Calculated properties

When VCoO3F (space group Pc, no. 7) is calculated with r2SCAN+U, the density is 4.72 g/cm³ and the energy above competing phases is 35 meV/atom.
When InSe (space group I-42d) is calculated with vdW-DF3-opt2, the net magnetic moment is 0.00 μB/atom.
When sodium rhodium oxide (Na5RhO4) (space group C2/m, no. 12) is calculated with DFT-r2SCAN, the density is 3.30 g/cm³, the energy above competing phases is 27 meV/atom and the cohesive energy is 3.55 eV/atom.
When CdTcBr6 (space group P312) is calculated with r2SCAN+rVV10, the volume is 29.8 Å³/atom.
We ran DFT-r2SCAN on CsAu3S2 (space group P63/mmc) and found that its calculated band gap is 1.85 eV.
We ran r2SCAN+U on Mn2F5 (space group P-1) (element: Li) and found that its mean binding energy of Li in the voids is 3.67 eV per atom, its mean voltage on filling with Li is 3.67 V, its swelling on filling with Li is 11.9 %, its Li atoms taken up per formula unit is 1 and its energy above rivals once filled with Li is 52 meV per atom.
We ran DFT-PBE on intermetallic ZrOsGa (space group P-62m, no. 189) and found that its formation energy is -0.46 eV/atom.
When potassium vanadium nickel arsenide (KVNiAs2) (space group P4/nmm, no. 129) is calculated with DFT-r2SCAN, the density is 4.64 g/cm³, the cohesive energy is 3.69 eV/atom and the states at Fermi level is 0.438 per eV per atom.
When ytterbium hafnium oxide (YbHfO3) (space group Pnma, no. 62) is calculated with DFT-r2SCAN, the density is 10.45 g/cm³, the energy above competing phases is -32 meV/atom and the cohesive energy is 7.00 eV/atom.
We ran DFT-r2SCAN on potassium copper iron sulfide (KCuFeS2) (space group Cm, no. 8) and found that its net magnetic moment is 0.00 μB/atom.
When zinc chromium fluoride (ZnCrF5) (space group C2/c, no. 15) is calculated with r2SCAN+U (remark: the magnetic order is undecided), the largest atomic moment is 2.40 μB, the magnetisation is 0.41 T and the lead of parallel spins over the best other order is 0.0 meV per magnetic atom.
We ran DFT-r2SCAN on RbPO3 (space group Pnma, no. 62) and found that its volume is 17.7 Å³/atom. When RbPO3 (P21/c) is measured, the volume is 16.50 Å³/atom (diffraction).
When BaHgSe2 (space group Pa-3) is calculated with DFT-HSE06, the calculated band gap is 3.15 eV. Measurements on BaHgSe2 (Pmc21) find a band gap of 1.56 eV (optical diffuse reflectance spectroscopy).
When ordered Sr0.5Ca0.5Cu2S2 (space group P-3m1, no. 164) is calculated with DFT-HSE06, the calculated band gap is 2.31 eV.
We ran DFT-r2SCAN on vanadium gallium silicide (V6GaSi) (space group Pm-3, no. 200) and found that its density is 6.39 g/cm³, its cohesive energy is 4.81 eV/atom and its states at Fermi level is 1.01 per eV per atom.
When platinum bromide (PtBr2) (space group I41/a, no. 88) is calculated with r2SCAN+rVV10, the density is 6.35 g/cm³, the energy above competing phases is 95 meV/atom and the cohesive energy is 3.23 eV/atom. In experiments on PtBr2 (phase not stated), the density is 6.65 g/cm³ (298 K) and the cohesive energy is 2.96 eV per atom (heats of formation).
When CsBrCl3 (space group I4/mmm) is calculated with r2SCAN+rVV10, the volume is 32.9 Å³/atom.
When lithium niobium selenide (Li3NbSe4) (space group P-43m, no. 215) is calculated with DFT-r2SCAN, the density is 2.90 g/cm³, the energy above competing phases is 20 meV/atom and the cohesive energy is 3.83 eV/atom.
When cesium cobalt iron oxide (CsCoFeO4) (space group I-4, no. 82) is calculated with r2SCAN+rVV10, the density is 3.83 g/cm³, the energy above competing phases is 65 meV/atom and the cohesive energy is 4.69 eV/atom.
We ran DFT-r2SCAN on intermetallic ThIrPdPt (space group Pmmm, no. 47) and found that its volume is 18.2 Å³/atom.
We ran r2SCAN+U on potassium manganese oxide (KMn5O10) (space group P-1, no. 2) and found that its largest atomic moment is 3.35 μB, its magnetisation is 0.00 T and its lead of parallel spins over the best other order is -4 meV per magnetic atom.
When thallium tantalum telluride (Tl3TaTe4) (space group I-43m, no. 217) is calculated with DFT-PBE, the formation energy is -0.31 eV/atom.
We ran DFT-r2SCAN on intermetallic Eu2IrPtSn4 (space group Amm2, no. 38) and found that its shear modulus is 33 GPa and its Young's modulus is 86 GPa.
We ran r2SCAN+rVV10 on cesium silver fluoride (Cs2Ag2F5) (space group P4/mmm, no. 123) (remark: the magnetic order is undecided) and found that its net magnetic moment is 0.04 μB/atom.